Computed values

3C-SiC by SevenNet-l3i5 (machine-learned potential) → VRH shear modulus G 124.8 GPa, Young's modulus (Voigt–Reuss–Hill average) 309.1 GPa, C11 296.2 GPa, C12 146.6 GPa, C44 176.0 GPa, Poisson's ratio from the Hill-averaged bulk and shear moduli 0.238 [lab value: shear modulus 192 GPa (zinc blende (3C, beta), quoted earlier experiment), Young's modulus 400 GPa (β, ceramic), C11 390 GPa (cubic), C12 142 GPa (zinc blende (3C, beta), quoted earlier experiment), C44 256 GPa (zinc blende (3C, beta), quoted earlier experiment), Poisson's ratio 0.14 (3C (β))]
In2TeSe [R3m] by PBE+D3(BJ) → VRH shear modulus G 13.35 GPa, Young's modulus (Voigt–Reuss–Hill average) 34.04 GPa, C11 54.54 GPa, C12 16.24 GPa, C13 15.03 GPa, C33 32.48 GPa
tetragonal Ru2PbCaO6 [P4/mmm, No. 123] by MACE-MPA-0 (machine-learned potential) → VRH shear modulus G 45.01 GPa, Young's modulus (Voigt–Reuss–Hill average) 124.1 GPa, C11 218.9 GPa, C12 147.1 GPa, C13 144.0 GPa, C33 225.4 GPa
trigonal GaAlCu2O4 [P-3m1, No. 164] by SevenNet-0+D3(BJ) (machine-learned potential) → VRH shear modulus G 56.97 GPa, Young's modulus (Voigt–Reuss–Hill average) 154.0 GPa, C11 249.9 GPa, C12 88.34 GPa, C13 108.8 GPa, C33 540.5 GPa
monoclinic Ti3ZrSi4 [Pm, No. 6] by MACE-MPA-0 (machine-learned potential) → VRH shear modulus G 87.17 GPa, Young's modulus (Voigt–Reuss–Hill average) 217.6 GPa
cubic BiMg3 [Pm-3m, No. 221] by PET-OMAD-S (machine-learned potential) → VRH shear modulus G 13.64 GPa, Young's modulus (Voigt–Reuss–Hill average) 37.07 GPa, C11 63.21 GPa, C12 34.04 GPa, C44 13.05 GPa, Poisson's ratio from the Hill-averaged bulk and shear moduli 0.359
wurtzite BP by GFN1-xTB (tight binding) → VRH shear modulus G 137.0 GPa, Young's modulus (Voigt–Reuss–Hill average) 321.0 GPa, C11 360.9 GPa, C12 76.62 GPa, C13 43.24 GPa, C33 417.7 GPa [lab value: BP (F-43m): shear modulus 136 GPa, Young's modulus 324 GPa]
tetragonal SnInAg6 [P4/mmm, No. 123] by SevenNet-0 (machine-learned potential) → VRH shear modulus G 11.25 GPa, Young's modulus (Voigt–Reuss–Hill average) 32.13 GPa, C11 89.14 GPa, C12 66.82 GPa, C13 66.75 GPa, C33 88.81 GPa